Calculated properties

Compound; Symmetry; Case; Method; Remark; Result; expt.
scandium copper indium oxide ScCu2InO4; P2/m, no. 10; -; B3LYP; -; computed E_g^dir 3.123 eV; -
TaS2; -; sheet, -2.4% biaxial strain in its plane; WC+SOC; -; density of states within about 0.2 eV of the Fermi energy 0.682 states/eV per atom; -
Ge9Si; I-4m2, no. 119; +2.4% biaxial strain in the (001) plane; r²SCAN; -; out-of-plane strain normal to (001) -1.754 %; -
beta-silicon nitride; P63/m, no. 176; -1.5% biaxial strain in the (10-10) plane; GFN1-xTB (tight binding); -; "reciprocal of the direction-averaged inverse hole effective mass 1.718 m_0; E_strained − E_unstrained 5.618 meV atom⁻¹; mean in-plane normal stress in the tension-positive convention -5.367 GPa"; -
Zr4Si5P3; Pm; on the lattice of Zr4As5P3; PBE; -; density of states within about 0.4 eV of the Fermi energy 0.421 states/eV per atom; -
CoNiO2; P2/m; -; PET-OMat-S (machine-learned potential); doubtful; average volume per atom 9.6 Å³ per atom; -
SnGeS2; Cm, no. 8; -; revPBE; -; "v_t (polycrystal) 2.058 km/s; Debye temperature (elastic) 234.0 K"; -
TiSnSi2O8; Pmmm; -; PBEsol; without LO-TO splitting; highest Γ-point phonon frequency 895 cm-1; -
InI (indium(I) iodide); Cmcm, no. 63; -; PBE; -; computed E_g^dir 1.406 eV; -
RuCoPtSi6; P3m1; on the lattice of RuCoNiSi6; PBE; -; density of states within about 0.2 eV of the Fermi energy 0.327 states/eV per atom; -
YbMg2SbBi; P3m1, no. 156; -0.75% uniaxial strain along [0001]; PBE; 4f levels left out; computed E_g^dir 0.845 eV; -
cubic perovskite cesium germanium triiodide; -; -; LDA; -; average volume per atom 38.7 Å³ per atom; CsGeI3 (R3m): volume 42.79 Å³/atom (293 K, diffraction)
GeZr2O6; C222, no. 21; -; PBEsol; doubtful; reciprocal of the direction-averaged inverse hole effective mass 3.175 m_0; -
NaAlMo2O8 (sodium aluminum molybdate); P2, no. 3; -; HSE06@PBE; -; computed E_g^dir 4.204 eV; NaAlMo2O8 (monoclinic, C2/c): optical gap 4.5 eV (ceramic, diffuse reflectance)
NbMoCN; P3m1, no. 156; +0.5% uniaxial strain along [0001]; r²SCAN; -; "density of states within about 0.2 eV of the Fermi energy 0.313 states/eV per atom; Fermi-surface average of v_F 3.571 10⁵ m/s"; -
2H-copper indium oxide; -; -; LDA; -; average volume per atom 13.3 Å³ per atom; CuInO2 (R-3m): volume 13.60 Å³/atom (diffraction)